Simulation summary

crystal & space group & case & method & remark & mean atomic volume [Å3/atom] & observed \\
\hline
orthorhombic ordered HgS0.25Se0.25Te0.5 & Pmm2 & - & PBE & - & 26.1 & - \\
HfZrTi2O8 & P2 & +1% uniaxial strain along [010] & PBEsol & - & 11.2 & - \\
orthorhombic ZrMnSi2 & Pmn21 & - & PET-OMat-S (machine-learned potential) & - & 14.7 & ZrMnSi2 (Immm): volume 14.72 Å³/atom (diffraction) \\
CdHg2SeTe2 & P3m1 & - & PBEsol & - & 32.6 & - \\
tetragonal LaBiRu2O6 & P4/mmm & - & PET-OMat-S (machine-learned potential) & - & 12.6 & - \\
LiInO2 & I41/amd & at 5 GPa & PBEsol & - & 10.4 & - \\
monoclinic ordered SnS1.25Se0.75 & Cm & - & PBE & - & 26.3 & - \\
Ni & Fm-3m & - & PBEsol & - & 10.4 & volume 10.94 Å³/atom (diffraction) \\
Cd2SSe & P3m1 & - & PBEsol & - & 26.5 & - \\
trigonal In3B5N8 & P3m1 & - & PBE+D3(BJ) & - & 11.4 & - \\
rhombohedral ZnSiN2 & R3m & under biaxial strain of -0.8% in the (0001) plane & PET-OMAD-S (machine-learned potential) & - & 10.3 & - \\
orthorhombic CaSn & Cmcm & -1% uniaxial deformation along [001] & PET-OMat-S (machine-learned potential) & - & 30.6 & - \\
Mo2Ir & Fm-3m & - & PBE & - & 18.2 & - \\
B2 CoGa & Pm-3m & - & SCAN & - & 11.4 & volume 11.98 Å³/atom (diffraction) \\
trigonal Se & - & - & rev-vdW-DF2 & - & 25.6 & volume 27.26 Å³/atom (diffraction) \\
monoclinic MgGeO3 & C2/m & under biaxial strain of +1.5% in the (001) plane & SevenNet-l3i5 (machine-learned potential) & - & 10.7 & unstrained MgGeO3 (C2/c): volume 10.88 Å³/atom (293 K, diffraction) \\
hexagonal CaTe & P63/mmc & - & vdW-DF-C09 & - & 31.4 & CaTe (Fm-3m): volume 31.93 Å³/atom (diffraction) \\
Sr2GaTaO6 & C2/m & - & SevenNet-0+D3(BJ) (machine-learned potential) & - & 12.4 & Sr2GaTaO6 (I4/m): volume 12.27 Å³/atom (298 K, diffraction) \\
monoclinic Ca2Ag3Ga3 & Pm & under biaxial strain of -3% in the (010) plane & PBE & - & 20.7 & - \\
orthorhombic TaWSe4 & Pmmn & +2% uniaxial deformation along [001] & PBE+D3(BJ) & - & 20.8 & - \\
orthorhombic ordered Nb0.5Ta0.5Al2 & Imma & - & MACE-MPA-0 (machine-learned potential) & - & 16.1 & - \\
trigonal NbSiC2 & P3m1 & P3m1 ordering, 12% unlike pairs & PBE & - & 12.3 & - \\
monoclinic GaInO3 & Cm & - & MACE-MPA-0+D3(BJ) (machine-learned potential) & - & 12.2 & GaInO3 (P63/mmc): volume 11.42 Å³/atom (diffraction) \\
tetragonal SiSH2 & P4/mmm & - & rev-vdW-DF2 & - & 12.4 & - \\
PtNiGe2 & Pmc21 & -1% uniaxial strain along [001] & PET-OMat-S (machine-learned potential) & - & 15.2 & - \\
rhombohedral SnHfO3 & R-3 & under biaxial strain of -3% in the (0001) plane & LDA & - & 15.5 & - \\
LiHg & R-3m & - & PBEsol & - & 19.2 & LiHg (Pm-3m): volume 17.76 Å³/atom (diffraction) \\
clausthalite (PbSe) & - & at a pressure of 4 GPa & r2SCAN & - & 27.6 & PbSe (Fm-3m) at ambient pressure: volume 28.71 Å³/atom (diffraction) \\
monoclinic NbTi3O8 & P2/m & - & PBEsol & - & 10.7 & - \\
tetragonal ordered Ba0.5Ca0.5HfO3 & I-42m & - & PW91 & - & 14.0 & - \\
cubic SnO2 & Fd-3m & - & rigid-ion Morse (force field) & - & 29.0 & SnO2 (P42/mnm): volume 11.92 Å³/atom (diffraction) \\
trigonal PTaC2 & P3m1 & - & PET-MAD-S 1.6 (machine-learned potential) & doubtful: it relaxed to a cell whose proportions differ from the given one's by over 8% & 15.5 & - \\